Th(SO4)(TeO3) (P21/c): theory against experiment

Volume: expt.: 13.85 Å³/atom (100 K, diffraction) | calculated: r2SCAN 14.61 Å³/atom; r2SCAN+rVV10 13.68 Å³/atom